{"formula": "B₇N₄P₃", "sg": "R3m", "case": "-1.5% (0001) biaxial strain", "xc": "DFT-PBEsol", "out-of-plane strain normal to (0001) [%]": 0.521}
{"formula": "MnPd", "sg": "R3̄m", "xc": "RPBE", "remark": "not the ground state; doubtful", "mean carrier speed at the Fermi energy [10⁵ m/s]": 4.866}
{"formula": "Ta2O5", "sg": "Pbam", "xc": "DFT-PBE", "remark": "without LO-TO splitting", "highest optical phonon frequency at Γ [cm-1]": 991}
{"formula": "CdI2", "case": "sheet", "xc": "DFT (LDA)", "softest optical mode frequency at q = 0 (negative if unstable) [cm-1]": 54.31}
{"formula": "Rb₂Nb₄Cr₂O₁₃", "sg": "C2/m", "xc": "DFT-r2SCAN", "magnetic moment [Bohr magnetons per atom]": 0.00}
{"formula": "CuGeSeTe", "sg": "P4/mmm", "xc": "DFT-PBEsol", "second-order elastic constant C13 [GPa]": 31.81, "second-order elastic constant C33 [GPa]": 125.4, "second-order elastic constant C44 [GPa]": 23.34, "Poisson's ratio (Hill)": 0.287, "longitudinal sound speed in the polycrystalline material [km/s]": 4.206, "polycrystalline transverse sound velocity [km/s]": 2.298}
{"formula": "Co₂Cu", "sg": "I4/mcm", "case": "under an applied pressure of 3 GPa", "xc": "DFT-PBE", "volume [A^3/atom]": 11.7}
{"formula": "rock-salt HfC", "sg": "Fm-3m", "xc": "DFT-r2SCAN", "volume [A^3/atom]": 12.5}
{"formula": "HfO2", "sg": "P21/c", "case": "on the lattice of TiO2", "xc": "optB88-vdW", "remark": "doubtful", "conduction-band effective mass [mₑ]": 0.88}
{"formula": "In₂CO", "sg": "R3̄m", "xc": "PW91", "remark": "doubtful: it includes the strain energy of another functional's geometry", "enthalpy of formation [eV atom⁻¹]": 0.08}
{"formula": "La₂In₂N₃F₃", "sg": "Pm", "xc": "BLYP", "calculated band gap Eg [eV]": 1.45}
{"formula": "fluorite-type mercuric fluoride", "case": "under an applied pressure of 10 GPa", "xc": "PBE+D3(BJ)", "volume [A^3/atom]": 13.5, "experiment": "HgF2 (Fm-3m) at ambient pressure: volume = 14.17 Å³/atom (diffraction)"}
{"formula": "PbTiN₂", "sg": "P3m1", "xc": "DFT-HSE06", "calculated band gap Eg [eV]": 1.02}
{"formula": "PbCaTi₂O₆", "sg": "P4/mmm", "case": "under an applied pressure of 8 GPa", "xc": "optB88-vdW", "calculated smallest valence-to-conduction band gap at the same k-point [eV]": 2.185}
{"formula": "TiNbGe₄", "sg": "F222", "case": "-1.5% (001) biaxial strain", "xc": "DFT-PBEsol", "volume [A^3/atom]": 15.8}
{"formula": "phenacite-type germanium nitride", "xc": "HSE06@PBE", "calculated band gap Eg [eV]": 3.63}